ScPdSi (P6̄m2) by PBEsol -> theoretical band gap 0.00 eV [measured: ScPdSi (Pnma): band gap = 0 eV (a metal, no gap)]
Ba₃SrHf₂S₈ (C2) by HSE06 (remark: without LO-TO splitting) -> top optical phonon 390 cm⁻¹
Cu4TiTe2S2 (Fmm2) by AM05 -> mean electron mass 0.62 electron masses
BiAsTe₂S (P2/m) by r2SCAN+D3(BJ) (remark: without LO-TO splitting) -> top optical phonon 245 cm⁻¹
Au₈MnCu₃ (C2/m) by PBEsol -> net moment 0.35 μB per atom
LuZrGe (P4/nmm) by PBEsol -> bulk modulus 93 GPa
CuCdGaS3 (Cm) by r2SCAN0 -> theoretical band gap 2.32 eV
Au (R3̄m) by PET-OMAD-S (machine-learned potential) -> energy relative to the fcc structure 3.59 meV/atom